Computed values

Task: estimate the BEEF-vdW result for Ga3AsTe3 in #160 (1.5 GPa) (remark: doubtful: it relaxed to a cell whose proportions differ from the given one's by over 8%).
Answer: V/N 30 A^3/atom

Task: estimate the HSE06 hybrid DFT result for BeZn6Se7 (beryllium zinc selenide) in #160.
Answer: computed electronic band gap 2.5 eV

Q: What does r2SCAN meta-GGA give for the V-Pd-Pt compound V6PdPt in #200?
A: The V/N is 14 A^3/atom.

Task: estimate the GW (G₀W₀@r²SCAN) result for HfGeN2O in #9 (biaxial ε_∥ = -0.5%, (001) plane).
Answer: computed direct gap E_g,dir 4.917 eV

Task: estimate the GGA-PBEsol result for FeNi9Zn2 in P4/mmm (at 5 GPa).
Answer: net spin moment 0.5 μB/atom

Task: estimate the TPSS result for Mg2Nb2O7 in C2/m.
Answer: median energy of optical excitations 7.898 eV

Task: estimate the GGA-PBEsol result for FeSi-type RhSn (4.5 GPa).
Answer: average DOS within approximately ±0.2 eV of the Fermi level 0.272 states/eV per atom

Task: estimate the HSE06+D3(BJ) result for C4H5N3Se in #2.
Answer: average electron effective mass 1.75 m_0

Task: estimate the B3LYP result for gadolinium oxychloride in #129.
Answer: net spin moment 2.3 μB/atom

Q: What does DFT-LDA give for the Np-Al compound NpAl3 in #221 (uniaxial strain ∥ [110]: +4.5%) (remark: not the ground state)?
A: The lowest zone-centre optic mode frequency (negative when imaginary) is 166.3 cm⁻¹.

Q: What does rVV10 give for La2SiBr2 in #166?
A: The lowest zone-centre optic mode frequency (negative when imaginary) is 64.65 cm⁻¹.

Task: estimate the HSE06 hybrid DFT result for TaW4ZrN6 in P-6m2.
Answer: computed electronic band gap 0.0 eV

Q: What does r²SCAN+rVV10 give for Ga2B4N5P in P3m1?
A: The E_form is 0.0 eV/atom.

Task: estimate the vdW-DF2 result for ilmenite nickel(II) titanate (uniaxial strain ∥ [0001]: -1%).
Answer: net spin moment 0.4 μB/atom
Experimentally, unstrained NiTiO3 (R-3) has a saturation moment per atom of 0.446 μB (in a saturating field, 1.5 K, pulsed-field magnetisation).

Q: What does r2SCAN meta-GGA give for Ba2CoOsO6 in I4/mmm (on the lattice of Sr2CoOsO6)?
A: The net spin moment is 0.5 μB/atom.

Task: estimate the PBEsol+DMFT result for AgInMnTe2 (silver indium manganese telluride) in #119.
Answer: maximum long-time d-shell magnetic moment in the paramagnetic phase 4.709 Bohr magnetons and maximum instantaneous local moment of a d shell 4.741 Bohr magnetons

Q: What does GFN1-xTB (tight binding) give for ZrTi7N4 in Amm2 (+2.4% uniaxial strain along [100], other dimensions held)?
A: The E(ε) − E(0) is 7.443 meV atom⁻¹ and the uniaxial stress (+ tensile, − compressive) is 6.471 GPa.

Q: What does GGA-PBEsol give for the Co-Pt-Fe compound CoPt4Fe3 in #139 (remark: not the ground state; doubtful)?
A: The θ_D from the mean sound velocity is 378.2 K.

Q: What does r2SCAN meta-GGA give for HfSiC2 in #160 (uniaxial strain ∥ [0001]: +2.25%)?
A: The V/N is 13 A^3/atom.

Task: estimate the r²SCAN-L result for the Rh-Pt compound RhPt3 in #221 (biaxial ε_∥ = -1.2%, (001) plane).
Answer: V/N 15 A^3/atom

Task: estimate the DFT-LDA result for CrMn3Ni2 in Amm2 (+2.4% biaxial strain in the (001) plane).
Answer: average DOS within approximately ±0.2 eV of the Fermi level 1.410 states/eV per atom

Task: estimate the r2SCAN meta-GGA result for Cu4Sc4Se7S in Imm2.
Answer: crystal density 4.441 g/cc, average nearest-neighbor distance 2.432 Å, lattice constant a 8.240 Å, length of lattice vector b 8.263 Å, cell length c 11.19 Å and avg. NN distance at the Sc site (4 neighbors) 2.561 Å

Q: What does EAM (force field) give for the Ta-Mo-W-Cu compound Ta6MoW4Cu in #44?
A: The V/N is 17 A^3/atom.

Task: estimate the HSE06+D3(BJ) result for C4H5NO4S in #2.
Answer: computed electronic band gap 4.8 eV

Q: What does DFT-LDA give for C6H6N2O2Te in #2?
A: The computed electronic band gap is 2.1 eV.

Task: estimate the GGA-PBEsol result for the Ti-Ni-Co compound TiNiCo6 in #139.
Answer: net spin moment 1.0 μB/atom

Task: estimate the r2SCAN meta-GGA result for hexagonal tungsten disilicide in #180 (uniaxial strain ∥ [0001]: +2%).
Answer: V/N 13 A^3/atom
Experiment gives unstrained WSi2 (I4/mmm) a volume of 13.48 Å³/atom (diffraction).

Q: What does BEEF-vdW give for Sr6FeCoC8 (strontium iron cobalt carbide) in #2 (same cell size and shape as Ba6FeCoC8)?
A: The average DOS within approximately ±0.4 eV of the Fermi level is 0.426 states/eV per atom, the spin polarization ratio near the Fermi energy is -25.83 % and the largest on-site spin moment is 1.304 Bohr magnetons.

Q: What does HSE06 hybrid DFT give for Cs2AuBi in Cmcm (-3% biaxial strain in the (100) plane)?
A: The average electron effective mass is 0.22 m_0.

Q: What does HISS+SOC give for Hf3Ti3CoSeS in #174 (biaxial ε_∥ = +0.8%, (0001) plane)?
A: The average DOS within approximately ±0.2 eV of the Fermi level is 0.368 states/eV per atom.

Task: estimate the GGA-PBEsol result for Y6WO12 (yttrium tungsten oxide) in #148 (12 GPa).
Answer: computed direct gap E_g,dir 2.991 eV

Task: estimate the PET-OMat-S (machine-learned potential) result for yttrium dicarbide in #12.
Answer: bulk elastic modulus 92 GPa